| Crystal | Symmetry | System | lab value | Theory | Remark | Result |
|---|---|---|---|---|---|---|
| Ga2AlP2Sb | I-4m2, no. 119 | on the lattice of Ga2AlP2As | - | HSE06@PBE | - | computed band gap 1.3 eV |
| ScAlP2 | P-4m2, no. 115 | - | - | PBEsol | - | computed E_g^dir 1.246 eV |
| Mo2AsP | P-6m2 | - | - | r²SCAN | - | softest optical mode frequency at q = 0 (negative if unstable) 191.6 1/cm; 300 K lattice-scattering resistivity in the basal plane 15.61 uOhm cm; phonon-limited electrical resistivity ρ_c at 300 K 10.60 uOhm cm; total EPC strength λ 0.285; electron mean free path (EMFP) at 300 K 8.942 nm |
| ordered Sc0.5In0.5N | P3m1, no. 156 | +1.2% biaxial strain in the (0001) plane | - | GW (G0W0@PBE) | - | computed band gap 2.1 eV |
| ZnSiN2 | R-3m | +1.6% biaxial strain in the (0001) plane | - | mBJ | - | computed E_g^dir 3.843 eV |
| Ti | Fm-3m, no. 225 | - | Ti (α hcp, P63/mmc): resistivity 42 μΩ cm | r²SCAN | - | ρ(300 K) 40 uOhm cm |
| CuSn3 | P4/mmm, no. 123 | - | - | LDA | doubtful | ⟨v_F⟩ 10.84 10⁵ m/s |
| LiNbO2 | P6_3/mmc, no. 194 | +1.5% biaxial strain in the (0001) plane | unstrained LiNbO2 (P63/mmc): volume 9.66 Å³/atom (diffraction) | LDA | - | volume per atom 9 Å³/atom |
| KO3Br | R3m, no. 160 | at 3 GPa | - | PBEsol | - | softest optical mode frequency at q = 0 (negative if unstable) 113.6 1/cm |
| LaZn | Pm-3m, no. 221 | - | volume 26.37 Å³/atom (diffraction) | vdW-DF | - | volume per atom 28 Å³/atom |
| Pt2Al3 | P-3m1, no. 164 | at 5 GPa | - | MACE-MPA-0 (machine-learned potential) | - | volume per atom 16 Å³/atom |
| LaAuGe | P6_3mc, no. 186 | +1.6% uniaxial strain along [0001], other dimensions held | - | r²SCAN | doubtful | DOS within ~0.2 eV of E_F 0.236 states/eV per atom |
| ordered Ga0.5Al0.5P | P3m1, no. 156 | +2% uniaxial strain along [0001], other dimensions held | - | GFN1-xTB (tight binding) | - | strain energy 3.841 meV/atom; tension-positive uniaxial stress 2.751 GPa |
| cubic RuSe2 | - | - | - | WC | - | computed E_g^dir 0.520 eV |
| ordered Ga0.5Al0.5As | P-4m2, no. 115 | on the lattice of GaAlP2 | - | HSE06@PBE | - | computed E_g^dir 1.940 eV |
| chalcopyrite CuTlS2 | I-42d | - | volume 21.87 Å³/atom (diffraction) | r²SCAN | - | volume per atom 22 Å³/atom |
| TaTiC2 | P4/mmm, no. 123 | - | - | WC | doubtful: it includes the strain energy of another functional's geometry | alloy formation enthalpy from the Fm-3m parent compounds TaC and TiC -68.60 meV/atom |
| HfMoSi | P3m1, no. 156 | - | - | PET-MAD-S 1.6 (machine-learned potential) | - | C44 82.79 GPa; Poisson's ratio (Hill) 0.331; longitudinal wave velocity of the polycrystalline aggregate 4.802 km s⁻¹; S-wave velocity of the polycrystalline material 2.411 km s⁻¹; elastic Debye temperature θ_D 308.8 K |
| HfRh3 | Pm-3m, no. 221 | - | volume 14.96 Å³/atom (diffraction) | PET-OMat-S (machine-learned potential) | - | volume per atom 15 Å³/atom |
| antifluorite Li2Se | Fm-3m | - | - | PBE | - | Poisson's ratio (Hill) 0.190; longitudinal wave velocity of the polycrystalline aggregate 4.922 km s⁻¹; S-wave velocity of the polycrystalline material 3.046 km s⁻¹; elastic Debye temperature θ_D 381.1 K |
| NbTiMo2 | Fm-3m, no. 225 | - | - | PBEsol | - | volume per atom 16 Å³/atom |
| NaCl-type KI | - | at 2 GPa | KI (Fm-3m): highest zone-centre phonon 101 cm⁻¹ (film, far-infrared transmission) | PBEsol | without LO-TO splitting | ω_max(Γ) 130 1/cm |
| Ti2ZrC3 | I4/mmm, no. 139 | on the lattice of Ti2VC3 | - | r²SCAN | doubtful | Drude ħω_p (ab-plane component) 3.084 eV |
| rock-salt TiN | Fm-3m | +2% uniaxial strain along [111], other dimensions held | - | PBEsol | - | basal-plane ρλ 5.931 10⁻¹⁶ Ω m²; product of resistivity and electron mean free path along the c direction 6.301 10⁻¹⁶ Ω m²; strain energy 5.920 meV/atom; tension-positive uniaxial stress 10.23 GPa |
| zincblende LiI | F-43m, no. 216 | - | LiI (Fm-3m): static permittivity 16.85 | PBEsol | - | low-frequency dielectric constant 5 |
| rocksalt TiC | - | -1.6% biaxial strain in the (001) plane | - | PBE | - | DOS within ~0.2 eV of E_F 0.145 states/eV per atom |
| face-centered cubic Au | - | - | volume 16.96 Å³/atom (diffraction) | EAM (force field) | - | volume per atom 17 Å³/atom |
| hexagonal close-packed Os | - | at 6 GPa | Os (P63/mmc) at ambient pressure: a = 2.734, c = 4.32 Å (299 K), density 22.48 g/cm³ (directly measured) | PBEsol | - | a-axis lattice constant 2.715 Å; c-axis lattice parameter 4.291 Å; ρ_calc 23.07 g/cc; mean nearest-neighbour (NN) spacing 2.657 Å; shortest Os nearest-neighbour distance 2.657 Å; distance from Os to its farthest first-shell neighbor 2.715 Å |
| YRh3Al | Pm-3m, no. 221 | - | - | LDA | without LO-TO splitting | ω_max(Γ) 537 1/cm |
| cubic BaCl2 | Fm-3m | - | volume 32.95 Å³/atom (diffraction) | PBEsol | - | volume per atom 32 Å³/atom |
| wurtzite ZnS | - | +2.4% uniaxial strain along [0001] | unstrained ZnS (2H, P63mc): band gap 3.91 eV (2 K, gap at Gamma) | HSE06@PBE | - | computed E_g^dir 3.305 eV |
| NbMo | Pm-3m, no. 221 | - | - | LDA | - | DOS within ~0.2 eV of E_F 0.565 states/eV per atom; ⟨v_F⟩ 8.795 10⁵ m/s; polycrystalline shear modulus in the Voigt-Reuss-Hill approximation 90.22 GPa; Young's modulus (Voigt–Reuss–Hill average) 240.8 GPa; Poisson's ratio (Hill) 0.334; longitudinal wave velocity of the polycrystalline aggregate 6.066 km s⁻¹ |